Calculated properties

crystal, space group, system, experimental value, theory, remark, result
Hg₃Se₂Te, Imm2, -, -, PET-MAD-S 1.6 (machine-learned potential), -, volume per atom 31.6 A^3/atom
O, Cmcm, -, -, optB88-vdW, -, volume per atom 11.6 A^3/atom
Hf2Al, I4/mcm, -, -, r²SCAN+SOC, -, volume per atom 20.2 A^3/atom
SnSi3, R3m, +1.6% biaxial strain in the (0001) plane, -, r2SCAN meta-GGA, -, strain energy 6.501 meV per atom; half-trace of the in-plane stress tensor (compression negative) 2.692 GPa
RbMgBi, P4/nmm, "biaxial ε∥ = -1.5%, (110) plane", -, DFT-LDA, -, strain energy 2.526 meV per atom; half-trace of the in-plane stress tensor (compression negative) -0.840 GPa
Ti₃Ir₂Ga₃, P6̄2m, -, -, DFT (PBEsol), -, density of electronic states g(E) within roughly 0.2 eV on either side of the Fermi level 0.426 states/eV per atom; Voigt–Reuss–Hill shear modulus 77.18 GPa; modulus of elasticity (Hill average) 200.1 GPa; elastic modulus C11 250.4 GPa; elastic modulus C12 136.9 GPa; elastic modulus C13 103.1 GPa
Sc₃C, R3̄c, same cell size and shape as Sc₃O, -, HSE06 hybrid DFT, -, density of electronic states g(E) within roughly 0.2 eV on either side of the Fermi level 0.948 states/eV per atom
rock-salt SrSe, -, "biaxially strained by -3.6% in the (001) plane, cell otherwise fixed", "unstrained SrSe (NaCl type, Fm-3m): optical gap 3.73 eV (300 K, absorption edge)", PBEsol+D3, -, calculated band-gap energy 1.93 eV
Ti₂Ni, I4/mmm, "biaxial ε∥ = +1.2%, (001) plane", -, DFT (PBEsol), without LO-TO splitting, highest-frequency Γ mode without LO–TO splitting 325 cm-1
HfMoTi₂N₄, Pmm2, -, -, DFT (PBEsol), -, Debye temperature ΘD from the average sound velocity 660.2 K
Zr₂TeSe₆, C2/m, -, -, HSE06 hybrid DFT, -, average electron effective mass 0.46 m_0
rock-salt CdS, Fm3̄m, "biaxial ε∥ = -1%, (110) plane", unstrained CdS (F-43m): volume 24.81 Å³/atom (diffraction), MACE-MPA-0 (machine-learned potential), -, volume per atom 20.6 A^3/atom
TaGe2, P6222, -, -, HSE06 hybrid DFT, -, density of electronic states g(E) within roughly 0.2 eV on either side of the Fermi level 0.321 states/eV per atom
Y4MoAl3, I4/mmm, on the lattice of Sc4MoAl3, -, HISS, -, density of electronic states g(E) within roughly 0.2 eV on either side of the Fermi level 0.315 states/eV per atom
Hf₃RuCN₃, Pm3̄m, -, -, DFT-LDA, doubtful: it includes the strain energy of another functional's geometry, E_form -1.31 eV atom⁻¹
Ag2ZnSiS4, I-42m, -, -, PET-OMAD-S (machine-learned potential), -, wavenumber of the lowest-lying optical phonon at the Brillouin zone centre (negative if imaginary) 47.68 cm-1